Simulation summary

formula	space group	case	experiment	theory	V/N [Å^3/atom]
Ag₂Cu₂TiTe₄	No. 121	biaxial ε∥ = +1.5%, (001) plane	-	HSE06	27.5
Rb2AuCl	Cmcm	-	-	PET-OMAD-S (machine-learned potential)	35.5
GeS (germanium monosulfide)	No. 63	-	GeS (Pnma): volume 20.54 Å³/atom (diffraction)	vdW-DF-C09	23.4
Ba2Au3Pb	Pmm2	-	-	BEEF-vdW	31.7